Hf2SSe2Te, sheet, on the lattice of Pt2SSe2Te | PBE+D3(BJ) | density of states within about 0.2 eV of the Fermi energy: 0.168 states/eV per atom
FeNiO6Sr2 (space group #123), [001], [100] shear strain component = +1.12% | PBE | nearest-neighbor distance averaged over all atoms: 2.058 angstrom | shortest bond length from Ni to its first coordination sphere: 1.927 angstrom | maximum first-shell bond length around nickel: 1.942 angstrom
cubic AlLaO3 (space group #221), +3% isotropic strain within the (111) plane | PBE+D3(BJ) (remark: doubtful) | hole conductivity effective mass (directional harmonic mean): 0.947 m_0
SiGe (space group R3m), +2.4% biaxial strain in the (0001) plane | PBE | volume per atom: 23 Å3/atom
B20 MnSi (space group P213), -0.5% biaxial strain in the (001) plane | PBEsol | net spin moment: 0.5 μ_B/atom; vs experiment: unstrained MnSi (B20, P213): saturation moment per atom = 0.2 μB (spontaneous moment per Mn; helimagnetic in zero field)
AuGe2SbTe5 (space group #156), -1% isotropic strain within the (0001) plane | r²SCAN+rVV10 | density of states within about 0.2 eV of the Fermi energy: 0.574 states/eV per atom
GeO8Si2Sn (space group #5) | r²SCAN | volume per atom: 15 Å3/atom
NiAlF5 (space group Immm) | LDA | net spin moment: 0.3 μ_B/atom
Mn2AsPO8 (space group Pc) | PBE+U | enthalpy of formation: -2.0 eV/atom
MoS3, sheet, -0.75% uniaxial strain along a shortest lattice vector | HSE06 (remark: doubtful: the cells may differ in a second way, such as a distortion that only some of them made, so their differences needn't come from the stated change) | ionization energy: 7.2 eV
Ga2In2SSe3 (space group #156), uniaxially strained by +1.5% along [1-100] | HSE06@PBE | calculated direct band gap: 0.886 eV
C2Mo3N4Zr3 (space group #156) | optB86b-vdW | density of states within about 0.4 eV of the Fermi energy: 0.454 states/eV per atom
C3Si5 (space group #25) | PET-OMat-S (machine-learned potential) | volume per atom: 13 Å3/atom
theta-Al2O3 | PBE (remark: without LO-TO splitting) | top zone-centre optical mode: 803 cm⁻¹; vs experiment: Al2O3 (corundum, R-3c): highest zone-centre phonon = 751 cm⁻¹ (ceramic, Raman backscattering)
O6Pb2RuTi (space group #123) | SevenNet-0 (machine-learned potential) | lowest zone-centre optic mode frequency (negative when imaginary): -112.9 cm⁻¹
NbP (space group I41md), +2% uniaxial strain along [001] | PBEsol | volume per atom: 16 Å3/atom
Mg2SiO4 (space group I4/mmm), at 2.5 GPa | GW (G0W0@PBE) | calculated direct band gap: 6.632 eV; vs experiment: Mg2SiO4 (forsterite, Pnma) at ambient pressure: band gap = 8.7 eV (300 K, normal-incidence specular reflectance)
IrPt3Si4 (space group #8), uniaxially strained by -1.5% along [001] | r²SCAN | density of states within about 0.4 eV of the Fermi energy: 0.209 states/eV per atom | energy relative to the unstrained structure: 2.576 meV/atom | uniaxial stress (+ tensile, − compressive): -3.717 GPa
dyscrasite (Ag3Sb) (space group #25), +1% isotropic strain within the (001) plane | r²SCAN | density of states within about 0.2 eV of the Fermi energy: 0.291 states/eV per atom | mean carrier speed at the Fermi energy: 9.351 10⁵ m/s | energy relative to the unstrained structure: 1.130 meV/atom | direction-averaged in-plane stress σ_ip (positive for tension): 0.827 GPa
SnTe (space group Cmcm) | optB88-vdW | enthalpy of formation: -0.3 eV/atom; vs experiment: SnTe (Fm-3m): formation enthalpy = -60.67 kJ/mol
TiSiC2 (space group P63mc), +2.25% shear strain between [1-100] and [0001] | PBE | nearest-neighbor distance averaged over all atoms: 1.923 angstrom | shortest bond length from C to its first coordination sphere: 1.885 angstrom | maximum first-shell bond length around carbon: 2.122 angstrom
BaPd5 (space group #191) | optB88-vdW | density of states within about 0.2 eV of the Fermi energy: 0.876 states/eV per atom
AlGa3In4N8 (space group #6) | GFN1-xTB (tight binding) | modulus of rigidity (Hill average): 36.79 GPa | VRH-averaged elastic modulus E: 96.68 GPa | ν_H: 0.314 | Vickers hardness predicted by an empirical model: 5.555 GPa | longitudinal wave speed c_L in a polycrystal: 4.907 km s⁻¹ | transverse sound velocity v_t of the polycrystalline aggregate: 2.555 km s⁻¹
Hf5SiN8 (space group R-3m) | RPBE | calculated direct band gap: 1.322 eV
Si2TiZr (space group #59), in the ZrTiGe2 lattice | PBE | density of states within about 0.2 eV of the Fermi energy: 0.478 states/eV per atom
AlN (space group #194), initialized in the NiAs-type phase | PET-OMat-S+D3(BJ) (machine-learned potential) | enthalpy of formation: -1.3 eV/atom; vs experiment: AlN (P63mc): formation enthalpy = -311.1 kJ/mol (high-temperature oxide melt drop solution calorimetry)
B6N5P (space group #187) | HSE06@PBE | calculated direct band gap: 0.679 eV
AgAlOSe (space group #25), at 2 GPa | r²SCAN+D3(BJ) | calculated band gap: 0.0 eV
Au3Cu (space group Pm-3m), -1% uniaxial strain along [001] | PET-OMAD-S (machine-learned potential) | lowest zone-centre optic mode frequency (negative when imaginary): 84.28 cm⁻¹
Sc4AlN5 (space group R-3m) | PBE | volume per atom: 11 Å3/atom
ReS4Tl (space group #141) | revTPSS | hole conductivity effective mass (directional harmonic mean): 0.708 m_0
Ga2SeTe, 2D form, ε_yy = +2%, other strain components zero, y in-plane and ⊥ shortest lattice vector | HSE06@PBE | calculated band gap: 1.8 eV